Calculated properties

SevenNet-0 (machine-learned potential) predicts that CuAuBa2(11-20) surface in R3m, No. 160 (11.4 Å thick) has an E_surf of 0.32 J/m².

r2SCAN gives a neutral Se-site vacancy (site 9 of 9) in TaHf4SSe9 in P1, No. 1 (30-atom host supercell, chemical potentials taken from the elemental phases) (remark: doubtful: it includes the strain energy of another functional's geometry) an E_f of 3.23 eV.

HISS gives In4Si in P-1, No. 2 an average volume per atom of 24.9 Å³/atom.

r2SCAN predicts that Ir2Nb(0 0 1) surface in I41/amd, No. 141 (12.0 Å thick) has a WF of 4.97 eV.

r2SCAN+SOC predicts that an Ag-for-Nb substitution in Heusler AlRu2Nb (sublattice concentration 1/8) has an electronic DOS in a window of about ±0.4 eV centered on the Fermi energy of 0.293 states/eV per atom.

HSE06 predicts that the (11-20) surface of CaZnOS in P63mc (7.5 Å film) has a calculated E_g of 3.99 eV. Measurements on bulk CaZnOS (P63mc) find a band gap of 3.7 eV (experimental value quoted from Sambrook et al. 2007).

HSE06 predicts that a Ge-for-Bi substitution (site 2 of 2) in BiBaO3 in R3, No. 146 (sublattice concentration 1/8) has a calculated largest spacing between adjacent energy levels near the Fermi level of 1.271 eV, a calculated highest occupied to lowest unoccupied eigenvalue gap of 1.159 eV, a total magnetization of the cell of 1 Bohr magnetons and a largest local magnetic moment (spin contribution) of 0.142 Bohr magnetons.

r2SCAN predicts that Pd2BaP4 in I4/mmm, No. 139 has a formation energy of -0.76 eV atom⁻¹.

HSE06 gives W4Nb5(1 1 0) surface in I4/mmm, No. 139 (13.7 Å thick) an electronic DOS in a window of about ±0.2 eV centered on the Fermi energy of 0.735 states/eV per atom.

PBEsol predicts that a neutral Br-site vacancy in SnFrBr3 in Pm-3m, No. 221 (35-atom host supercell, chemical potentials taken from the elemental phases) (remark: doubtful) has an E_f of 2.74 eV.

optB88-vdW gives a vanadium-for-Mo substitution in Al4CuMo in P4/mmm, No. 123 (sublattice concentration 1/4) (remark: doubtful: it includes the strain energy of another functional's geometry) a substitutional energy of 0.11 eV.

PBEsol predicts that a Bi-for-Cu substitution in chalcopyrite CuBSe2 (sublattice concentration 1/10) has a calculated largest spacing between adjacent energy levels near the Fermi level of 0.703 eV and a calculated highest occupied to lowest unoccupied eigenvalue gap of 0.156 eV.

LDA predicts that Ni2PtFe4Mn(0 1 0) surface in Cm, No. 8 (6.8 Å thick) has an electronic DOS in a window of about ±0.2 eV centered on the Fermi energy of 1.031 states/eV per atom, a DOS spin polarization near E_F of -46.21 % and a largest local magnetic moment (spin contribution) of 4.113 Bohr magnetons.

r2SCAN gives a neutral Fe-site vacancy in IrFeTi2 in P4/mmm, No. 123 (32-atom host supercell, chemical potentials taken from the elemental phases) an E_f of 1.39 eV.

PET-OMat-S (machine-learned potential) gives a Zn-for-Nb substitution in CrB-type NbB (sublattice concentration 1/14) a substitutional energy of 3.00 eV.

HSE06 predicts that the (010) surface of Ag2TlAsS4 in I222 (13.6 Å film) has a VBM depth below vacuum of 5.98 eV.

SevenNet-0 (machine-learned potential) gives a Br-for-S substitution in ullmannite-type IrSbS (sublattice concentration 1/8) a substitutional energy of 1.07 eV.

Stillinger-Weber (force field) predicts that Zn3SeTe2(0 1 0) surface in Cc, No. 9 (18.8 Å thick) has an E_surf of 0.80 J/m².

PBEsol gives a neutral Li interstitial in RbMgBiCl6 in P312 (27-atom cell, from the pure elements) an E_f of -0.54 eV.

r2SCAN predicts that Zr substituting for U in U2PtC2 in I4/mmm (1 in 10) has an electronic DOS in a window of about ±0.4 eV centered on the Fermi energy of 0.931 states/eV per atom, a DOS spin polarization near E_F of 57.38 %, a total magnetization of the cell of 13.11 Bohr magnetons and a largest local magnetic moment (spin contribution) of 1.518 Bohr magnetons.

PBEsol gives RbMgSb in P4/nmm a formation energy of -0.58 eV atom⁻¹.

r2SCAN gives Ru8Nb3TaTi4 in R-3m, No. 166 an electronic DOS in a window of about ±0.4 eV centered on the Fermi energy of 1.063 states/eV per atom.

LDA gives Bi2O3(0 1 0) surface in Pbcn, No. 60 (10.4 Å thick) a calculated minimum direct energy gap of 2.338 eV. Experimentally, bulk Bi2O3 (β, tetragonal, P-421c) has a band gap of 2.58 eV.

HSE06 gives SnNi8As2(1 0 0) surface in P-1, No. 2 (12.3 Å thick) an electronic DOS in a window of about ±0.2 eV centered on the Fermi energy of 0.389 states/eV per atom.

r2SCAN gives the (010) surface of LaZn5Ga2 in Immm (14.1 Å film) an average nearest-neighbor distance of 2.601 Å, a film thickness (nucleus to nucleus) of 13.00 Å and a minimum interatomic distance of 2.456 Å.

r2SCAN predicts that a (100)-cut slab of ZnEuSbF (thickness: approx. 8 Å) has a largest local magnetic moment (spin contribution) of 6.585 Bohr magnetons.

HSE06 predicts that neutral B on the Al site in AlNb4B in P4/mcc, No. 124 (24-atom host supercell, chemical potentials taken from the elemental phases) (remark: doubtful: it includes the strain energy of another functional's geometry) has an E_f of 0.61 eV.

r2SCAN gives a neutral C-site vacancy (site 4 of 6) in V2NbTa3C6 in P3m1, No. 156 (48-atom supercell) an electronic DOS in a window of about ±0.4 eV centered on the Fermi energy of 0.403 states/eV per atom.

PET-OMat-S (machine-learned potential) predicts that a W-for-Mo substitution in beta-MoB2 in R-3m, No. 166 (sublattice concentration 1/8) has a substitutional energy of 0.31 eV.

PBEsol predicts that ZnAg2SiO4 in Pc, No. 7 has a calculated largest spacing between adjacent energy levels near the Fermi level of 0.561 eV and a calculated highest occupied to lowest unoccupied eigenvalue gap of 0.561 eV.

PBEsol predicts that a Ti-for-vanadium substitution in β-V2BaP4O14 (sublattice concentration 1/4) has an a of 6.186 Å, a unit-cell parameter b of 6.277 Å, a cell parameter along the c axis of 7.912 Å, an average distance from the dopant site to its 6 nearest neighbors of 1.973 Å and a volume change per atom of 0.839 %.

PBEsol predicts that InRu3V2 in P4/mmm, No. 123 has an electronic DOS in a window of about ±0.4 eV centered on the Fermi energy of 0.971 states/eV per atom.